DFT results

| crystal | space group | system | theory | result | experiment |
|---|---|---|---|---|---|
| ScPd2Cu(100) | #139 | 4.0 Å thick layer | r²SCAN | DOS near EF (about ±0.2 eV) 0.577 states/eV per atom | - |
| CaMg3B16 | #6 | - | MACE-MPA-0 (machine-learned potential) | formation energy -0.11 eV per atom | - |
| Sn2TiS4Te2 | #12 | - | rVV10 | DOS near EF (about ±0.4 eV) 0.310 states/eV per atom; modulus of rigidity (Hill average) 15.64 GPa; VRH-averaged elastic modulus E 39.71 GPa; maximum phonon frequency at Γ (simulation cell) 309.3 1/cm; Poisson's ratio νH in the Hill approximation 0.269 | - |
| HfZr4CN4 | #44 | - | PBEsol | wavenumber of the lowest-lying optical phonon at the Brillouin zone centre (negative if imaginary) 115.2 1/cm | - |
| La2Pd2Pb | #127 | Sn substitutional on Pb (Sn_Pb), substitution level 1/6 | rev-vdW-DF2 | DOS near EF (about ±0.4 eV) 0.611 states/eV per atom | - |
| TaFe2Pt(100) | #119 | 3.7 Å thick layer | r²SCAN | DOS near EF (about ±0.2 eV) 0.876 states/eV per atom; spin polarization near EF -32.00 %; highest spin magnetic moment among all atomic sites 2.945 μB | - |
| V11Mo(001) | #71 | 19.0 Å thick layer | PBEsol | workfunction 4.87 eV | - |
| UPS | #129 | - | r²SCAN | net magnetic moment μ 0.77 μ_B/atom | saturation moment per atom = 0.3433 μB (single crystal, 20 K, vibrating-sample magnetometry) |
| CaCo4As2(100) | #136 | 14.4 Å thick layer | r²SCAN | workfunction 4.59 eV | - |
| SrMg5 | #191 | - | v2-sregTM | DOS near EF (about ±0.4 eV) 0.584 states/eV per atom | - |
| B1 CdS | - | Ti substitutional on Cd (Ti_Cd), substitution level 1/27 | SevenNet-l3i5 (machine-learned potential) | energy of substitution -1.50 eV | - |
| CuPN2 | #122 | vanadium substitutional on P, substitution level 1/10 | r²SCAN | theoretical max. energy gap near EF 0.948 eV; theoretical occupied-unoccupied gap 0.948 eV | - |
| La3NTeSe | P21/m | (010) surface, 8.4 Å film | PET-OMAD-S (machine-learned potential) | surface energy per unit area 0.73 J m⁻² | - |
| AlGa5PAs2Sb3 | #8 | - | HSE06 | formation energy -0.34 eV per atom | - |
| rhombohedral Sb2Te3 | #166 | Si substitutional on Te (Si_Te) (3-fold site), doped with 4.76% silicon | HSE06 | theoretical max. energy gap near EF 0.242 eV; theoretical occupied-unoccupied gap 0.048 eV | undoped Sb2Te3 (R-3m): band gap = 0.3 eV (300 K) |
| Sr3Ni3Ga4 | #160 | - | PET-OMat-S (machine-learned potential) | formation energy -0.42 eV per atom | - |